Computed values

We ran DFT-PBEsol on Al2PBi (R-3m) (+1.2% biaxial strain in the (0001) plane) and found that its strain normal to the (0001) plane is -1.237 %.
When cinnabar-type HgSe (P3$_{2}$21) is calculated with PBEsol+D3(BJ), the volume is 23.8 Å³ per atom. In the lab, HgSe (F-43m) shows a volume of 28.15 Å³/atom (diffraction).
When α-AlH$_{3}$ ([0001] axis strained uniaxially by -1%) is calculated with DFT-PBE, the mean electron effective mass is 0.31 electron masses.
We ran DFT-r2SCAN on orthorhombic Mg$_{2}$CdZn$_{2}$Se$_{5}$ (Imm2) and found that its volume is 25.3 Å³ per atom.
We ran DFT-PBEsol on hexagonal TaWMo$_{2}$C$_{4}$ (P$\bar{6}$m2) ([1$\bar{1}$00] axis strained uniaxially by -1.5%) and found that its density of states within about 0.2 eV of the Fermi level is 0.306 states/eV per atom, its energy relative to the unstrained cell is 1.175 meV/atom and its uniaxial stress, positive in tension is -1.961 GPa.
When monoclinic HfZrN$_{2}$ (Cm) is calculated with DFT-PBE, the density is 10.38 g/cm³, the mean distance to the nearest neighbour is 2.262 Å, the lattice constant a is 11.19 Å, the lattice constant b is 6.462 Å, the lattice constant c is 5.587 Å and the β of the conventional cell is 109.5 °.
When tetragonal Na$_{2}$Re$_{2}$AsP (P4mm) is calculated with PET-OMat-S (machine-learned potential), the formation energy is -0.14 eV per atom.
We ran DFT-PBE on trigonal MnSiSb$_{2}$ (P3m1) and found that its density of states within about 0.2 eV of the Fermi level is 0.482 states/eV per atom, its mean Fermi velocity is 4.134 10⁵ m/s, its spin polarisation near the Fermi level is -39.49 % and its largest spin moment on one atom is 3.225 μB.
When BiPTe (P3m1) is calculated with PBE+D3(BJ), the density of states within about 0.2 eV of the Fermi level is 0.060 states/eV per atom.
We ran rSCAN on orthorhombic BaCaTi$_{2}$O$_{6}$ (Amm2) and found that its mean electron effective mass is 0.72 electron masses.
When rhombohedral Na$_{2}$TaNbO$_{6}$ (R$\bar{3}$) is calculated with DFT-PBEsol, the volume is 11.9 Å³ per atom.
We ran DFT-PBEsol on hexagonal GeSiO$_{4}$ (P6$_{3}$) and found that its mean electron effective mass is 0.55 electron masses.
We ran DFT-PBEsol on tetragonal LiInO$_{2}$ (I4$_{1}$/amd) ((001) plane strained biaxially by +1.5%) and found that its energy relative to the unstrained cell is 3.124 meV/atom and its mean in-plane stress, positive in tension is 3.145 GPa.
We ran DFT-PBEsol on monoclinic InGa$_{5}$N$_{6}$ (Cm) and found that its hole mass (harmonic mean over directions) is 0.413 m_e.
We ran DFT-HSE06 on tetragonal CrBr$_{2}$ (P4$_{2}$/mnm) (P = 3 GPa) and found that its largest spin moment on one atom is 3.608 μB.
When rhombohedral PbCdSSe (R3m) is calculated with rev-vdW-DF2 (remark: without LO-TO splitting), the highest zone-center phonon frequency is 203 cm⁻¹.
We ran HSE06@PBE on monoclinic Al$_{2}$PAs (Pm) and found that its theoretical smallest direct gap is 2.089 eV.
When InGaSb2 (Cm) (Cm order with 54% unlike pairs) is calculated with DFT-PBEsol, the density is 5.628 g/cm³, the mean distance to the nearest neighbour is 2.691 Å, the lattice constant a is 15.50 Å, the lattice constant b is 8.937 Å, the lattice constant c is 7.735 Å and the β of the conventional cell is 109.5 °.
We ran optB86b-vdW on B1 AgF and found that its mean Fermi velocity is 2.073 10⁵ m/s.
When NdSH (P4/nmm) is calculated with LDA (VWN), the largest spin moment on one atom is 3.088 μB.
When rhombohedral C$_{3}$Si$_{2}$ (R3m) ((11$\bar{2}$0) plane strained biaxially by -1%) is calculated with DFT (LDA), the volume is 9.3 Å³ per atom.
When hexagonal TaP (P$\bar{6}$m2) is calculated with PET-MAD-S 1.6 (machine-learned potential), the volume is 15.7 Å³ per atom.
When monoclinic HfGe$_{2}$Si$_{3}$N$_{8}$ (C2) is calculated with DFT-PBEsol, the volume is 10.9 Å³ per atom.
When orthorhombic NaCu$_{3}$Cr$_{2}$F$_{12}$ (Cmmm) is calculated with PBE+U, the largest spin moment on one atom is 2.940 μB.
We ran DFT-PBEsol on AlCNi3 (Pm-3m) (-2.25% biaxial strain in the (001) plane, other dimensions held) and found that its density of states within about 0.2 eV of the Fermi level is 0.385 states/eV per atom, its energy relative to the unstrained cell is 19.19 meV/atom and its mean in-plane stress, positive in tension is -13.95 GPa.
When Hf3TiW8 (R3m) (-0.8% uniaxial strain along [0001]) is calculated with DFT-PBE, the mean transverse strain is 0.242 %.
We ran DFT-PBEsol on Re3B (Cmcm) (-0.5% uniaxial strain along [100]) and found that its longest distance from B to its first shell of neighbours is 2.234 Å and its mean transverse strain is 0.169 %.
When hexagonal-diamond Ge (P63/mmc) (-2.25% uniaxial strain along [11-20]) is calculated with DFT-PBEsol, the energy relative to the unstrained cell is 4.918 meV/atom and the uniaxial stress, positive in tension is -2.971 GPa.
When In2GaScN4 (Pm) is calculated with DFT-PBEsol, the hole mass (harmonic mean over directions) is 0.395 m_e.
When Sr2RuTiO6 (P4/mmm) (+1.6% biaxial strain in the (001) plane) is calculated with DFT-PBE, the lattice constant a is 3.994 Å, the lattice constant c is 7.871 Å, the density is 5.556 g/cm³, the mean distance to the nearest neighbour is 2.134 Å, the shortest distance from Sr to its first shell of neighbours is 2.777 Å and the longest distance from Sr to its first shell of neighbours is 2.831 Å.
When VCr7N8 (P3m1) is calculated with optB88-vdW, the density of states within about 0.4 eV of the Fermi level is 0.630 states/eV per atom.
We ran DFT-PBEsol on BaSrMnWO6 (F-43m) and found that its net magnetic moment is 0.48 μB per atom.